Calculated properties

[DFT-r2SCAN] rhombohedral CsGeBr3: unit-cell edge length a = 7.944 Å, lattice parameter c = 10.102 Å; vs observed: a = 7.899, c = 9.998 Å (powder X-ray diffraction)
[DFT-HSE06] Li2In2SiSe6 in Cc: calculated min. direct gap = 2.51 eV; vs observed: band gap = 2.54 eV (powder)
[DFT-r2SCAN] tetragonal CsPb2Br5: cell volume per atom = 35.3 A^3/atom
[DFT-PBEsol] α-CuN3, on the r2SCAN structure (remark: on the structure from r²SCAN): high-frequency relative permittivity = 5.99
[vdW-DF3-opt2] GdAlO3 perovskite in Pnma: unit-cell edge length a = 5.324 Å, b lattice parameter = 7.458 Å, lattice parameter c = 5.254 Å; vs observed: a = 5.29, b = 7.44, c = 5.25 Å (powder XRD, on the paper's own axes)
[HSEsol] LuNiSi3 in #65: θ_D = 505 K
[HSE06+D3] orthoferrite YFeO3: static relative permittivity = 24.2
[PET-OMATPES (a learned potential that was trained on r2SCAN), at its own relaxed structure and not DFT's] Th3N4 in #166: formation enthalpy = -1.85 eV per atom; vs observed: formation enthalpy = -1315 kJ/mol (298.15 K, National Bureau of Standards evaluation of thermochemical measurements)
[BEEF-vdW, with its ensemble's spread] FeSO4 in Pnma: formation enthalpy = -1.23 eV per atom; vs observed: FeSO4 (phase not stated): formation enthalpy = -928.4 kJ/mol (298 K)
[optB86b-vdW] cotunnite-type ThS2: formation enthalpy = -2.13 eV per atom; vs observed: formation enthalpy = -626.3 kJ/mol (298 K)
[AM05] Na2WO4 in #227: calculated min. direct gap = 5.06 eV
[PBE0] half-Heusler HfCoSb in F-43m: B_0 = 159 GPa